First-principles data

ordered In$_{0.5}$Ga$_{1.5}$NAs in Cm, at 3 GPa by r2SCAN meta-GGA → volume 17 Å³ per atom
CrPt$_{12}$Zn$_3$ in P4/mmm, -1% biaxial strain in the (001) plane by PET-OMat-S (machine-learned potential) → volume 15 Å³ per atom
tetradymite-type Bi$_2$SeTe$_2$ by r2SCAN+rVV10 → volume 33 Å³ per atom
delafossite copper scandium oxide in R$\bar{3}$m by B3LYP → volume 13 Å³ per atom [observed: volume 12.75 Å³/atom (diffraction)]
HfFe5 in F-43m, -2% biaxial strain in the (001) plane by DFT-LDA → volume 12 Å³ per atom
PbHg$_3$Te$_4$ in Amm2, Amm2 order by PET-MAD-S 1.6 (machine-learned potential) → volume 38 Å³ per atom
sodium chromate (Na$_2$CrO$_4$) in R$\bar{3}$, +1% biaxial strain in the (0001) plane by r2SCAN meta-GGA → volume 15 Å³ per atom [observed: unstrained Na2CrO4 (Cmcm): volume 13.84 Å³/atom (diffraction)]
Zr$_2$Te in Cmcm by MACE-MPA-0 (machine-learned potential) → volume 22 Å³ per atom
ordered In$_{0.2}$Al$_{0.8}$P$_{0.8}$Sb$_{0.2}$ in R3m, +2% biaxial strain in the (0001) plane by DFT (PBEsol) → volume 24 Å³ per atom
InTe$_3$ in Cmcm by rev-vdW-DF2 → volume 31 Å³ per atom
bismuth indate (BiInO$_3$) in Pcca by DFT (PBEsol) → volume 15 Å³ per atom [observed: BiInO3 (Pna21): volume 13.99 Å³/atom (diffraction)]
orthorhombic perovskite BTO by rigid-ion Morse (force field) (remark: doubtful) → volume 13 Å³ per atom [observed: volume 12.85 Å³/atom (diffraction)]
HoAl2 in Fd-3m, +2.4% uniaxial strain along [001] by DFT (PBEsol) (remark: not the ground state) → volume 20 Å³ per atom
Li$_2$RuBr$_6$ in R$\bar{3}$ by rev-vdW-DF2 → volume 24 Å³ per atom
Ba$_3$ZrTi$_2$O$_9$ in Amm2, at 12 GPa by PET-OMAD-S (machine-learned potential) → volume 12 Å³ per atom
ordered Ge$_{0.5}$Sn$_{0.5}$S$_{0.5}$Se$_{0.5}$ in Pmm2 by rVV10 → volume 25 Å³ per atom
ordered In$_{0.125}$Ga$_{0.625}$Al$_{0.25}$P$_{0.25}$As$_{0.75}$ in Fmm2, -1.5% biaxial strain in the (001) plane by DFT (PBEsol) → volume 22 Å³ per atom
MnFeCo$_2$Ni$_4$ in Pmm2, -4.5% biaxial strain in the (001) plane by DFT (PBEsol) → volume 10 Å³ per atom
Hf$_4$AuCu$_2$Ga in R$\bar{3}$m by HSEsol → volume 18 Å³ per atom
TiRu$_2$Ni in P4/mmm by r2SCAN meta-GGA → volume 13 Å³ per atom
PtHg4Cu3 in Pmmm by HSE06 hybrid DFT → volume 17 Å³ per atom
SnGe in P-6m2 by GFN1-xTB (tight binding) → volume 28 Å³ per atom
C4O2Se4 in P21/c by PET-OMAD-S+D3(BJ) (machine-learned potential) (remark: doubtful: it relaxed to a cell whose proportions differ from the given one's by over 8%) → volume 17 Å³ per atom
Sc$_2$Zn$_5$In in Amm2 by MACE-MPA-0 (machine-learned potential) → volume 18 Å³ per atom